{"compound": "Hf2ZrAgN", "space_group": "P4/mmm", "method": "PBEsol", "K0 [GPa]": 168}
{"compound": "Hf5Te", "space_group": "C2/m", "method": "HSE06", "enthalpy of formation [eV atom⁻¹]": -0.16}
{"compound": "Bi4SOSe2Cl4", "space_group": "Cm", "system": "+3% uniaxial strain along [001]", "method": "LDA", "E_strained − E_unstrained [meV/atom]": 1.937, "axial stress under uniaxial loading (tensile positive) [GPa]": 0.853}
{"compound": "Ta2O5", "space_group": "Cmmm", "system": "+2.4% biaxial strain in the (010) plane", "method": "r²SCAN", "computed Eg (direct) [eV]": 2.958, "lab value": "unstrained Ta2O5 (Amm2): band gap = 4.0 eV (powder, diffuse reflectance)"}
{"compound": "Pb4Sn2S2Te3Se", "space_group": "C2", "method": "HSE06", "computed energy gap [eV]": 0.60}
{"compound": "chalcopyrite ZnSnP2", "space_group": "I-42d", "method": "HSE06", "computed energy gap [eV]": 1.68, "lab value": "band gap = 1.45 eV (chalcopyrite)"}
{"compound": "ZrPd3Au2", "space_group": "Cmmm", "system": "+1% biaxial strain in the (001) plane", "method": "MACE-MPA-0 (machine-learned potential)", "volume [A^3/atom]": 17.1}
{"compound": "RbAuF6", "space_group": "R-3m", "system": "on the lattice of CsAuF6", "method": "CAM-B3LYP", "min. optical phonon freq. at Γ (imag. as negative) [1/cm]": 16.28}
{"compound": "AgMn2AlO4", "space_group": "I-42m", "method": "PBEsol", "remark": "not the ground state", "enthalpy of formation [eV atom⁻¹]": -1.52}
{"compound": "LuCuOTe", "space_group": "P4/nmm", "method": "r2SCAN+D3(BJ)-ATM", "computed Eg (direct) [eV]": 2.171}
{"compound": "CaIrO3-type MgGeO3", "system": "+2% biaxial strain in the (010) plane, other dimensions held", "method": "rMS-RPBEl", "E_strained − E_unstrained [meV/atom]": 7.474, "average in-plane stress (tensile positive) [GPa]": 7.533}
{"compound": "Rb3GaH6", "space_group": "Fm-3m", "method": "r²SCAN", "theoretical density [g/cm^3]": 3.209, "⟨dNN⟩ [angstrom]": 2.136, "lattice parameter a [angstrom]": 8.826, "mean Ga-site bond distance (CN = 6) [angstrom]": 1.775}
{"compound": "CaMgAsCl", "space_group": "R-3m", "method": "r2SCAN+D3(BJ)", "computed Eg (direct) [eV]": 3.023}
{"compound": "ZrNi2Sn", "space_group": "P6_3/mmc", "method": "LDA", "enthalpy of formation [eV atom⁻¹]": -0.60}
{"compound": "Sr2ScO3H", "space_group": "I4mm", "method": "MACE-MPA-0 (machine-learned potential)", "min. optical phonon freq. at Γ (imag. as negative) [1/cm]": 47.35}
{"compound": "InAl2GaAsSb3", "space_group": "Pm", "method": "r²SCAN", "mean nearest-neighbour (NN) distance of aluminum for a coordination number of 4 [angstrom]": 2.635, "mean nearest-neighbour (NN) distance of gallium for a coordination number of 4 [angstrom]": 2.631}
{"compound": "Y5B", "space_group": "C2/m", "method": "r²SCAN", "remark": "doubtful: this method may have relaxed the cell to another structure than the given one", "volume [A^3/atom]": 29.5}
{"compound": "c-BP", "system": "+2% uniaxial strain along [110]", "method": "CHGNet 0.3.0 (machine-learned potential)", "volume [A^3/atom]": 11.8, "lab value": "unstrained BP (F-43m): volume = 11.68 Å³/atom (diffraction)"}
{"compound": "SrRuHgH6", "space_group": "R3m", "method": "HSE06", "min. optical phonon freq. at Γ (imag. as negative) [1/cm]": 52.47}
{"compound": "CsYIn2I6", "space_group": "R3", "method": "r²SCAN", "remark": "doubtful", "me* [m_0]": 2.36}
{"compound": "MgPt2In", "space_group": "P4/mmm", "method": "LDA", "density of states within about 0.2 eV of the Fermi energy [states/eV per atom]": 0.265}
{"compound": "GeSn9", "space_group": "R3m", "system": "+3% biaxial strain in the (0001) plane", "method": "HISS", "computed energy gap [eV]": 0.00}
{"compound": "Na3RbAg2Bi2", "space_group": "Pm", "method": "PET-OMat-S+D3(BJ) (machine-learned potential)", "K0 [GPa]": 22}
{"compound": "Ti3Al5", "space_group": "Fmm2", "method": "HSE06", "density of states within about 0.2 eV of the Fermi energy [states/eV per atom]": 0.625}
{"compound": "KNaIn2IBr3", "space_group": "Pm", "method": "HSE06", "enthalpy of formation [eV atom⁻¹]": -1.21}
{"compound": "SrCaNI", "space_group": "P-3m1", "system": "-1.5% biaxial strain in the (0001) plane, other dimensions held", "method": "r2SCAN+SOC", "E_strained − E_unstrained [meV/atom]": 4.851, "average in-plane stress (tensile positive) [GPa]": -2.155}
{"compound": "Al3N2P", "space_group": "Imm2", "method": "TASK", "me* [m_0]": 0.26}
{"compound": "ZrTiSe4", "space_group": "P-1", "method": "r²SCAN", "volume [A^3/atom]": 22.9, "lab value": "ZrTiSe4 (P2/m): volume = 23.13 Å³/atom (diffraction)"}
{"compound": "CaAg3Ga2", "space_group": "Cmmm", "method": "HISS", "computed energy gap [eV]": 0.00}
{"compound": "alpha-GeTe", "system": "at 1.5 GPa", "method": "PBEsol", "remark": "without LO-TO splitting", "highest-frequency Γ mode without LO–TO splitting [1/cm]": 113, "lab value": "GeTe (rhombohedral ferroelectric, R3m) at ambient pressure: highest zone-centre phonon = 127 cm⁻¹ (Raman scattering)"}
{"compound": "SiP", "space_group": "Cm", "method": "rVV10", "max. Γ phonon freq. (computed cell) [1/cm]": 524.7}
{"compound": "Ca2VI6", "space_group": "P-31m", "method": "LDA", "largest local magnetic moment (spin contribution) [μB]": 2.645}